With HSE06, we obtain for monoclinic AlMgSiN3 [#4] a cell volume per atom of 10.5 A^3/atom.
Calculations on CsLuZnTe3 [Cmcm] with r2SCAN yield a cell volume per atom of 36.0 A^3/atom.
With r2SCAN, we obtain for hexagonal FeNbGe [#189] a cell volume per atom of 14.7 A^3/atom.
Experiment gives CrBr3 (R-3) a volume of 25.74 Å³/atom (diffraction). Calculations on cubic chromium(III) bromide [#221] with r2SCAN+U yield a cell volume per atom of 32.4 A^3/atom.
Calculations on rhombohedral Zr2Mg8As3Se7 [#160] with LDA yield a cell volume per atom of 19.6 A^3/atom.
With r2SCAN+rVV10, we obtain for TiSn2O4 [P42/mbc] a cell volume per atom of 15.2 A^3/atom.
Experiment gives NiB (Cmcm) a volume of 8.02 Å³/atom (diffraction). With r2SCAN, we obtain for NiB [Cmcm] a cell volume per atom of 7.9 A^3/atom.
With r2SCAN, we obtain for Hf8Pd11 [P4/mmm] a cell volume per atom of 18.1 A^3/atom.